Computed values

With HSE06 hybrid DFT, we obtain for orthorhombic LaAuOF2 [Pnma, no. 62] a calculated electronic band gap of 4.0 eV. Calculations on rhombohedral lithium hydride Li2H [R-3m, no. 166] with r2SCAN meta-GGA yield a width of the transparency window above the lowest plasmon of 0.36 eV, a hyperbolic bandwidth of 0.81 eV, a CIELAB chroma C*ab of 49, a L* colour parameter of 82, an a* (CIE 1976 L*a*b*) of -16 and a color coordinate b* of 46. With r2SCAN+rVV10 with independent particles and HSE06's gap, at long wavelengths, we obtain for tetragonal TeBr2Cl2 [I-42m, no. 121] a long-wavelength birefringence in the independent-particle approximation of 0.121 and a static refractive index in the independent-particle approximation of 2.21. Calculations on monoclinic RbAsS2 [C2/c, no. 15] with r2SCAN+rVV10 yield a calculated density of 3.06 g/cm^3, an energy relative to competing phases of 42 meV per atom and a cohesion energy of 3.25 eV per atom. With r2SCAN meta-GGA, we obtain for cubic hafnium arsenide HfAs [Fm-3m, no. 225] a bulk resistivity at room temperature of 44 μΩ cm. With r2SCAN, of the electrons alone, at long wavelengths, we obtain for monoclinic KNa(IO3)2 [Pc, no. 7] a refractive index n of 1.792 and a birefringence of 0.110. Calculations on orthorhombic KVOF4 [Pna21, no. 33] with r2SCAN, of the electrons alone, at long wavelengths yield a refractive index n of 1.507 and a birefringence of 0.028. Calculations on PrVO4 [I41/amd] with HSE06 hybrid DFT (remark: 4f levels left out) yield a calculated smallest direct band-gap energy Eg,dir of 4.53 eV. As measured, PrVO4 (I41/amd) has a band gap of 3.06 eV (optical absorption). With r2SCAN, for the best-conducting or the mean polarisation, we obtain for trigonal Li2MgSn3 intermetallic [P-3m1, no. 164] an Epl of the lowest plasmon mode (best-conducting or average polarization) of 3.09 eV. With r2SCAN, for the best-conducting or the mean polarisation, we obtain for TlNi2Se2 [I4/mmm] an Epl of the lowest plasmon mode (best-conducting or average polarization) of 8.48 eV. Calculations on tetragonal AgCdPS4 [I-4, no. 82] with r2SCAN+rVV10 yield a conduction-band effective mass of 0.32 m₀. With r2SCAN meta-GGA, we obtain for hexagonal calcium silver antimonide CaAgSb [P63mc, no. 186] a calculated smallest direct band-gap energy Eg,dir of 0.89 eV. Calculations on cubic PdCdBi intermetallic [F-43m, no. 216] with r2SCAN meta-GGA yield a formation enthalpy of -0.3 eV per atom. With r2SCAN meta-GGA, we obtain for rhombohedral ZrHCl [R-3m, no. 166] a formation enthalpy of -1.2 eV per atom. Calculations on orthorhombic Pb(N3)Br [Pnma, no. 62] with r2SCAN meta-GGA yield a low-frequency dielectric constant of 39. With r2SCAN meta-GGA, we obtain for tetragonal LiSc4Ru2Al intermetallic [P4/mmm, no. 123] a magnetic moment per atom of 0.0 μB/atom. With DFT (PBEsol), we obtain for tetragonal SrIn4 intermetallic [I4/m, no. 87] (wavelength: 633, thickness: 10) a CIELAB chroma C*ab of 2, a solar absorptance of a flat surface of 23 %, a visible light transmittance of a 10 nm thick film of 15 % and a hyperbolic bandwidth of 0.00 eV. With HSE06 hybrid DFT, we obtain for orthorhombic sodium lithium antimonide NaLi2Sb [Imm2, no. 44] a calculated smallest direct band-gap energy Eg,dir of 1.45 eV. With r2SCAN meta-GGA, we obtain for tetragonal SnSiO4 [I41/a, no. 88] an electronic dielectric permittivity εel (r2SCAN meta-GGA) of 4.01. Calculations on trigonal LaCoTeO6 [P312, no. 149] (temperature: 300) with Boltzmann equation in PET-OMat, on a structure that the potential relaxed and DFT didn't yield a relative weight of the Wigner coherence term in κ_lat at 300 K (BTE with an ML interatomic potential) of 2 %, a relative contribution of four-phonon processes to the scattering of heat-carrying modes at 300 K, from the Boltzmann transport equation with a machine-learned potential of 5 % and a phonon mean free path at 50% cumulative lattice thermal conductivity at 300 K (BTE, machine-learning potential) of 24.8 nm. Calculations on tetragonal MgSiTe5 [I-4, no. 82] with r2SCAN+rVV10 yield a magnetic moment per atom of 0.0 μB/atom. With DFT (PBEsol), we obtain for CaPb2F6 [Immm] a mean atomic volume of 16 A^3/atom. With r2SCAN meta-GGA, we obtain for AlTi4N3 [P-6m2] a formation enthalpy of -1.6 eV per atom. Calculations on orthorhombic strontium aluminum selenide SrAl2Se4 [Cccm, no. 66] with r2SCAN, of the electrons alone yield a refractive index n of 2.212 and a birefringence of 0.151. Calculations on monoclinic thallium lanthanum copper sulfide Tl3LaCu2S4 [C2/m, no. 12] with r2SCAN+rVV10 yield a magnetic moment per atom of 0.0 μB/atom. With r2SCAN meta-GGA, we obtain for tetragonal Cs2ZrS2Cl2 [I4/mmm, no. 139] a magnetic moment per atom of 0.0 μB/atom. With r2SCAN meta-GGA, we obtain for orthorhombic yttrium germanide Y3Ge4 [Cmcm, no. 63] a calculated electronic band gap of 0.0 eV. With r2SCAN meta-GGA, we obtain for orthorhombic SrNiIn4 intermetallic [Cmcm, no. 63] a mean atomic volume of 23 A^3/atom. With r2SCAN, for the best-conducting or the mean polarisation, we obtain for tetragonal ScGa3Al2 intermetallic [P4mm, no. 99] an Epl of the lowest plasmon mode (best-conducting or average polarization) of 15.13 eV. With r2SCAN, from the optical spectrum, we obtain for cubic PdTl2 intermetallic [Fm-3m, no. 225] a Drude plasma energy ħω_p of 7.04 eV. With r2SCAN meta-GGA, we obtain for rhombohedral LaCd2SbO6 [R-3, no. 148] a minimum directional electron effective mass of 0.36 m₀, a heaviest principal electron mass of 0.44 m₀, a m*_DOS,e of 0.38 m₀, a CB to CB+1 separation ΔE at the CBM k-point of 2.48 eV, a minimum energy separation to the next conduction band for states near the CBM of 2.40 eV and an energy separation between the CBM and the opposite-spin conduction band edge of 0.00 eV. Calculations on orthorhombic SrNiInSn3 intermetallic [Cmcm, no. 63] with r2SCAN meta-GGA yield a mean atomic volume of 24 A^3/atom.